With LDA+U, we obtain for Na3FeO4 [Pmn21] a maximum spin magnetic moment on a single atom of 2.467 μB. With HSE06, we obtain for Mg$_4$VN$_4$ [#215] ((110) in-plane biaxial strain of +2.4%, no out-of-plane cell relaxation) a maximum spin magnetic moment on a single atom of 1.053 μB. Calculations on MnZnS$_2$ [#8] (ε$_{biax}$ = +0.5% in the (001) plane) with r2SCAN+rVV10 yield a maximum spin magnetic moment on a single atom of 4.095 μB. With PBE, we obtain for La$_2$NiSnO$_6$ [#14] (spins antiparallel between neighbouring (001) planes) a maximum spin magnetic moment on a single atom of 1.536 μB and a relative energy E$_{rel}$ (FM-initialized state taken as zero) of -10.94 meV per Ni atom. Calculations on a sheet of MnBr2 with LDA (VWN) yield a maximum spin magnetic moment on a single atom of 4.445 μB. With vdW-DF-cx, we obtain for CsNiCl$_3$ [#194] (-1.2% uniaxial deformation along [0001]) a maximum spin magnetic moment on a single atom of 1.419 μB, an E$_{strain}$ of 0.673 meV atom⁻¹ and a uniaxial stress (tension positive) of -0.678 GPa. Experimentally, unstrained CsNiCl3 (P63/mmc) has an ordered moment of 1.1 μB (for Ni, neutron diffraction). Calculations on Na$_6$MnCl$_8$ [#225] (+3% strain along [110], no Poisson relaxation) with PBEsol yield a maximum spin magnetic moment on a single atom of 4.340 μB, an E$_{strain}$ of 2.365 meV atom⁻¹ and a uniaxial stress (tension positive) of 1.058 GPa. With PBE+U, we obtain for Ca$_4$RuMnO$_8$ [#123] a maximum spin magnetic moment on a single atom of 3.300 μB. Calculations on Cr$_2$Te$_3$ [#148] with HSE06 yield a maximum spin magnetic moment on a single atom of 3.133 μB. Experimentally, Cr2Te3 (trigonal, Cr-deficient NiAs-type, P-31c) has an ordered moment of 2.6 μB (for Cr, neutron diffraction). Calculations on SrMgNi$_4$O$_8$ [#119] (moments aligned ferromagnetically) with mBJ yield a maximum spin magnetic moment on a single atom of 1.071 μB. Calculations on SrCaMn$_2$O$_6$ [#225] with PBE (remark: not the ground state) yield a maximum spin magnetic moment on a single atom of 2.474 μB. Calculations on Ag$_2$Ni$_3$NbO$_8$ [#166] with PBE+U yield a maximum spin magnetic moment on a single atom of 1.670 μB. With PBE+U, we obtain for Zn$_2$FeBiO$_6$ [#36] a maximum spin magnetic moment on a single atom of 4.180 μB. With mBJ, we obtain for Mg4CdNiO6 [P2/m] a maximum spin magnetic moment on a single atom of 1.780 μB. Calculations on Fe$_2$S$_2$O$_9$ [#43] with PBE+U yield a maximum spin magnetic moment on a single atom of 3.540 μB. With PBE+U, we obtain for LiSrVO$_4$ [#63] a maximum spin magnetic moment on a single atom of 0.000 μB. Calculations on MnZnTe$_2$ [#8] with PBE yield a maximum spin magnetic moment on a single atom of 4.032 μB. With r2SCAN, we obtain for SrCa$_3$Mn$_2$O$_8$ [#99] a maximum spin magnetic moment on a single atom of 2.740 μB. Calculations on Ca2Ni2Zn [C2/c] with PBE yield a maximum spin magnetic moment on a single atom of 0.000 μB. Calculations on Mn$_2$SiO$_4$ [#227] (with the lattice vectors of Co$_2$SiO$_4$) with PBEsol yield a maximum spin magnetic moment on a single atom of 4.000 μB. Measurements on unstrained Mn2SiO4 (tephroite, Pnma) find an ordered moment of 4.33 μB (single crystal, for Mn, 20 K, M2 site, antiferromagnetic component, in applied magnetic field, polarized neutron diffraction). With PBE+U, we obtain for Sr$_2$MnSi$_2$O$_7$ [#113] a maximum spin magnetic moment on a single atom of 4.590 μB. Calculations on Y$_2$Ni$_2$O$_5$ [#55] with PBE+U yield a maximum spin magnetic moment on a single atom of 1.740 μB. With rSCAN, we obtain for Cr$_2$F$_5$ [#15] a maximum spin magnetic moment on a single atom of 3.478 μB. In the lab, it shows an ordered moment of 3.59 μB (for Cr, 2 K, neutron powder diffraction). Calculations on hexagonal YFeO$_3$ [#194] (moments aligned ferromagnetically) with HSEsol yield a maximum spin magnetic moment on a single atom of 4.214 μB.